First-principles data

With HSE, we obtain for Ti2IrSi3 (No. 123) (with the lattice vectors of Ru2IrSi3) a DOS near EF (about ±0.2 eV) of 0.666 states/eV per atom.
Calculations on SbSeO (No. 139) with LDA yield a volume of 18.9 Å3/atom.
Calculations on ZrAuCu4 (No. 216) with PET-MAD-S 1.6 (machine-learned potential) yield a volume of 13.7 Å3/atom.
With DD-r²SCANH+SOC, we obtain for Rb2AuBi (No. 63) a calculated band gap of 1.68 eV.
Calculations on Na2Ga2O2SSe (No. 6) with MACE-MPA-0 (machine-learned potential) yield a heat of formation of -1.46 eV atom⁻¹.
With GGA-PBEsol, we obtain for rosiaite-type manganese(II) antimonate a calculated band gap of 0.00 eV. In experiments on MnSb2O6 (P321), the band gap is 1.78 eV (nanostructure, photoacoustic spectroscopy).
With WC, we obtain for RbKSeS (No. 156) a reciprocal of the direction-averaged inverse hole effective mass of 1.817 m₀.
Calculations on HfPb2SiO8 (No. 119) (with the lattice vectors of HfSn2SiO8) with LDA yield a calculated minimum vertical band gap of 1.994 eV.
Calculations on Sc3Se2SF3 (No. 155) with r²SCAN yield a D_calc of 4.611 g/cm^3, an average nearest-neighbor distance of 2.374 Å, a length of lattice vector a of 6.486 Å, a c-axis lattice parameter of 11.33 Å and a Sc-site bond length averaged over the 3 nearest neighbours of 2.162 Å.
With PBEsol+D3(BJ), we obtain for MgCdZn2Se4 (No. 111) a calculated band gap of 1.22 eV.
With PBEsol on HSE06 bands + spin-orbit coupling, we obtain for AuAlS2 (No. 166) a mean mobility of electrons over crystal directions at 300 K of 543.5 cm²/Vs, an electron mobility in the ab plane at 300 K of 585.9 cm²/Vs, a c-axis electron mobility at 300 K of 458.8 cm²/Vs, a p-type carrier mobility at 300 K (orientational average) of 50.68 cm²/Vs, a hole mobility perpendicular to the c axis at 300 K of 49.90 cm²/Vs and a c-axis μp at 300 K of 52.24 cm²/Vs.
Calculations on Rb2HgSe (No. 225) with mBEEF yield a calculated band gap of 2.38 eV.
With HISS+SOC, we obtain for La3CdAl3Ge2 (No. 189) a volume of 23.7 Å3/atom.
With DD-RSH-CAM+SOC, we obtain for Li6YLuAs4 (C2/m) (+1% biaxial strain in the (100) plane) a calculated minimum vertical band gap of 0.585 eV.
Calculations on TiPdPtTe3Se3 (No. 146) with rVV10 yield an ω_max(Γ) of the simulation cell of 237.8 cm^-1.
With GGA-PBEsol, we obtain for SrSnO3 (strontium tin oxide) (No. 63) ([100] axis strained uniaxially by +0.8%) (remark: without LO-TO splitting) a top zone-centre optical mode of 653 cm^-1.